{"formula": "Np2S5", "sg": "P42/nmc, #137", "xc": "DFT-PBEsol", "remark": "doubtful: the k-mesh, or the interpolation on it, may be too coarse", "net magnetic moment μ [μB per atom]": 0.86}
{"formula": "Ga2Co2Se5", "sg": "P-3m1, #164", "xc": "HSE06+SOC", "net magnetic moment μ [μB per atom]": 0.22}
{"formula": "Ba3SrRh2O9", "sg": "P-3m1", "case": "at 1.5 GPa", "xc": "DFT-PBEsol", "net magnetic moment μ [μB per atom]": 0.27}
{"formula": "Na2TeF6", "sg": "P-31c, #163", "xc": "DFT-r2SCAN", "absorption edge at α = 10 μm⁻¹ [eV]": 4.295, "optical reflectivity at a wavelength of 589 nm [%]": 5.965, "589 nm refractive index": 1.646, "absorption index k at 589 nm": 0.000, "193 nm refractive index": 1.136, "absorption index k at 193 nm": 0.002}
{"formula": "B1 YN", "case": "-0.5% biaxial strain parallel to (111)", "measured": "unstrained YN (Fm-3m): volume = 14.65 Å³/atom (diffraction)", "xc": "DFT-HSE06", "atomic volume [Å^3/atom]": 14.4}
{"formula": "ZnBeSeTe", "sg": "Pmm2, #25", "case": "-2% biaxial strain parallel to (010)", "xc": "evGW@r²SCAN", "calculated Eg [eV]": 2.62}
{"formula": "Au2SiSe3", "sg": "Cmc21, #36", "xc": "DFT-PBEsol", "absorption edge at α = 10 μm⁻¹ [eV]": 2.112, "optical reflectivity at a wavelength of 589 nm [%]": 31.92, "589 nm refractive index": 3.532, "absorption index k at 589 nm": 0.461, "193 nm refractive index": 1.674, "absorption index k at 193 nm": 1.960}
{"formula": "C3H5NTe2", "sg": "P-1", "xc": "HSE06+BSE", "EB of the lowest-lying direct exciton [eV]": 1.087, "lowest dipole-allowed exciton energy [eV]": 2.134}
{"formula": "NbS2", "sg": "P63/mmc, #194", "case": "ε = -3% along [11-20], all other strain components zero", "xc": "rVV10", "average DOS within approximately ±0.4 eV of the Fermi level [states/eV per atom]": 0.589, "E_strain [meV/atom]": 9.418, "axial stress under uniaxial loading (tensile positive) [GPa]": -5.420}
{"formula": "Ag5Lu", "sg": "C2/m, #12", "xc": "DFT-PBEsol", "ΘD (elastic) [K]": 206.0}
{"formula": "NiPt6Co4Fe", "sg": "Pmm2, #25", "xc": "DFT (LDA)", "calculated Eg [eV]": 0.00}
{"formula": "CoRuGe2Si2", "sg": "R-3m, #166", "xc": "WC", "remark": "doubtful: it includes the strain energy of another functional's geometry", "enthalpy of formation [eV per atom]": -0.25}
{"formula": "SnGe", "sg": "P-6m2, #187", "xc": "rSCAN", "calculated Eg [eV]": 0.00}
{"formula": "TaRb3SeTe3", "sg": "R3m, #160", "xc": "DFT-PBEsol", "remark": "without LO-TO splitting", "highest optical phonon frequency at Γ [cm^-1]": 280}
{"formula": "PtGdPO", "sg": "P4/nmm, #129", "xc": "DFT-r2SCAN", "optical reflectivity at a wavelength of 589 nm [%]": 17.86, "589 nm refractive index": 2.388, "absorption index k at 589 nm": 0.390, "193 nm refractive index": 2.208, "absorption index k at 193 nm": 1.312}
{"formula": "GeSi7", "sg": "P-4m2, #115", "xc": "GFN1-xTB (tight binding)", "B0 [GPa]": 83}
{"formula": "SnGeSSe", "sg": "P2/m", "xc": "MS-B86bl", "atomic volume [Å^3/atom]": 23.4}
{"formula": "Co2Pd6Ni", "sg": "Fmmm", "case": "+0.75% biaxial strain in the (001) plane", "xc": "DFT-PBEsol", "atomic volume [Å^3/atom]": 13.4}
{"formula": "NbNaO2", "sg": "P-6m2, #187", "xc": "HISS+SOC", "ΘD (elastic) [K]": 601.4}
{"formula": "La2LiO3H", "sg": "Immm, #71", "case": "sheared by +3% between the [100] and [010] axes", "xc": "DFT-PBEsol", "calculated Eg [eV]": 1.81}
{"formula": "Pd4FeTa", "sg": "Cmmm, #65", "xc": "MACE-MPA-0 (machine-learned potential)", "ΘD (elastic) [K]": 324.0}
{"formula": "Cu2ZnBr2I2", "sg": "P1", "xc": "RS-DDH", "calculated Eg [eV]": 3.32}
{"formula": "Sn4S2SeTe", "sg": "R3m", "xc": "PET-OMat-S (machine-learned potential)", "lowest optical-branch frequency at the BZ center (negative for an imaginary mode) [cm^-1]": 25.37}
{"formula": "Al4ZnAs4S", "sg": "R3m, #160", "xc": "DFT-PBEsol", "remark": "without LO-TO splitting", "highest optical phonon frequency at Γ [cm^-1]": 442}